DFT results

| Compound | Symmetry | Case | Theory | Remark | Result | experimental value |
|---|---|---|---|---|---|---|
| AlGa2P2Sb | #156 | lattice fixed to that of Ga2AlAs2Sb | r2SCAN | - | VRH shear modulus G 41.28 GPa; polycrystalline Young's modulus (Hill) 97.91 GPa; single-crystal elastic constant C11 111.2 GPa; single-crystal elastic constant C12 26.18 GPa; single-crystal elastic constant C13 17.43 GPa; single-crystal elastic constant C33 123.1 GPa | - |
| ordered Ga0.75Al0.25As | #156 | - | LDA | - | reciprocal of the direction-averaged inverse hole effective mass 0.119 m₀ | - |
| ordered Ga0.75Al0.25P | #156 | uniaxial strain ε = -1% along [0001] | rSCAN | - | average volume per atom 20 Å3/atom | - |
| LiMg2Mn3O8 | R3m | - | PET-OMat-S (machine-learned potential) | - | average volume per atom 11 Å3/atom | - |
| rock-salt AlP | Fm-3m | - | PBEsol+D3 | - | average volume per atom 16 Å3/atom | - |
| manganese metal | #229 | - | PBEsol | - | average volume per atom 10 Å3/atom | Mn (I-43m): volume 12.21 Å³/atom (298 K, diffraction) |
| ordered Ge0.5Sn0.5Te2 | - | free-standing 2D crystal | PET-OMAD-S (machine-learned potential) | - | frequency of the lowest Γ-point optical mode (negative values denote imaginary frequencies) 30.74 cm-1 | - |
| WMoS3Se | P3m1 | +2.4% biaxial strain in the (0001) plane, other dimensions held | PBE+D3(BJ) | - | computed Eg (direct) 1.327 eV | - |
| La2Zr2O7 | Fd-3m | +1% uniaxial strain along [111] | PET-OMat-S (machine-learned potential) | - | E(ε) − E(0) 0.963 meV atom⁻¹; uniaxial stress σ (positive in tension) 2.116 GPa | - |
| ordered InP0.8Sb0.2 | #160 | - | GFN1-xTB (tight binding) | - | average volume per atom 28 Å3/atom | - |
| ordered Ta0.5Nb0.5Al3 | #65 | (010) biaxial strain, ε = -2.25% | LAK | - | density of states within about 0.2 eV of the Fermi energy 0.116 states/eV per atom | - |
| AlO3Ti | #161 | - | MACE-MPA-0 (machine-learned potential) | - | VRH shear modulus G 81.16 GPa; polycrystalline Young's modulus (Hill) 214.1 GPa; single-crystal elastic constant C11 355.0 GPa; single-crystal elastic constant C12 187.1 GPa; single-crystal elastic constant C13 118.8 GPa; single-crystal elastic constant C33 260.8 GPa | - |
| Br2CdGeO2 | #25 | at 1.5 gigapascals | PBE+D3(BJ) | doubtful | density of states within about 0.2 eV of the Fermi energy 0.028 states/eV per atom | - |
| PPbSY | #123 | - | PBE | - | VRH shear modulus G 41.33 GPa; polycrystalline Young's modulus (Hill) 103.5 GPa; single-crystal elastic constant C11 130.3 GPa; single-crystal elastic constant C12 63.88 GPa; single-crystal elastic constant C13 21.04 GPa; single-crystal elastic constant C33 154.2 GPa | - |
| ordered In0.25Al0.75N | #156 | uniaxial strain ε = -3.6% along [0001] | PET-OMat-S (machine-learned potential) | - | average volume per atom 12 Å3/atom | - |
| AlCu | #2 | uniaxial strain ε = +2% along [001] | r²SCAN+D4 | - | density of states within about 0.2 eV of the Fermi energy 0.207 states/eV per atom | - |
| chalcopyrite CuGaSe2 | I-42d | +3% biaxial strain in the (001) plane | PBEsol+U | - | computed bandgap energy 0.4 eV | unstrained CuGaSe2 (chalcopyrite, I-42d): band gap 1.63 eV (298 K, one of two listed values) |
| Ag2Au3Cu2Sn2 | #156 | - | PBEsol | - | density of states within about 0.2 eV of the Fermi energy 0.264 states/eV per atom | - |
| ordered Hf0.5Ti0.5N | #156 | - | PBE | - | ρ 9.856 g/cm3; mean distance to the closest neighbouring atom 2.191 Å; cell parameter a 3.127 Å; c 15.18 Å; ⟨d⟩ from the Ti site to its 6 NNs 2.175 Å | - |
| CNNbTa | #156 | uniaxial strain ε = -1.2% along [0001] | r2SCAN | - | density of states within about 0.2 eV of the Fermi energy 0.483 states/eV per atom; mean carrier speed at the Fermi energy 3.940 10⁵ m/s; E(ε) − E(0) 4.091 meV atom⁻¹; uniaxial stress σ (positive in tension) -9.779 GPa | - |
| Bi2Pd | #139 | (001) biaxial strain, ε = -2.4% | PBE+D3(BJ) | - | density of states within about 0.2 eV of the Fermi energy 0.398 states/eV per atom; mean carrier speed at the Fermi energy 9.176 10⁵ m/s; E(ε) − E(0) 8.313 meV atom⁻¹; mean in-plane stress σ∥ (positive = tensile) -2.377 GPa | - |
| AlZr2 | #140 | (001) biaxial strain, ε = -0.5% | PBE | - | computed bandgap energy 0.0 eV | unstrained AlZr2 (phase not stated): band gap 0 eV (metallic, no gap) |
| ordered Ga0.8Al0.2P | #8 | (001) biaxial strain, ε = +2% | PBE | doubtful | effective mass of electrons 0.27 m₀ | - |
| Al3AsP2 | #156 | uniaxial strain ε = -1.5% along [0001] | PBE0 | - | computed bandgap energy 2.8 eV | - |
| ordered Sn0.25Si0.75O2 | #160 | - | PBE+D3 | - | effective mass of electrons 0.70 m₀ | - |
| BiSbTe2 | #156 | lattice fixed to that of BiSbSe2 | PBE | - | computed bandgap energy 0.0 eV | - |
| cuprous iodide | #156 | - | LDA | doubtful: it includes the strain energy of another functional's geometry | heat of formation -0.3 eV atom⁻¹ | CuI (F-43m): formation enthalpy -67.77 kJ/mol (powder, 298.15 K, assessed thermochemical data) |
| Sc2Ge2Se2S3 | P3m1 | -1% biaxial strain in the (0001) plane | r²SCAN+rVV10 | - | average volume per atom 21 Å3/atom | - |
| rutile hafnium dioxide | - | - | r2SCAN | without LO-TO splitting | highest-frequency Γ mode without LO–TO splitting 813 cm-1 | HfO2 (monoclinic, P21/c): highest zone-centre phonon 774 cm⁻¹ (highest Raman-active mode, Raman spectroscopy) |
| SbTeTh | #129 | - | PET-OMat-S (machine-learned potential) | without LO-TO splitting | highest-frequency Γ mode without LO–TO splitting 151 cm-1 | - |
| ordered InP0.5As0.5 | #8 | uniaxial strain ε = +1% along [100] | LDA | - | E(ε) − E(0) 0.674 meV atom⁻¹; uniaxial stress σ (positive in tension) 0.833 GPa | - |
| 2H-molybdenum(IV) telluride | #194 | - | rev-vdW-DF2 | without LO-TO splitting | highest-frequency Γ mode without LO–TO splitting 285 cm-1 | highest zone-centre phonon 290 cm⁻¹ (micro-Raman) |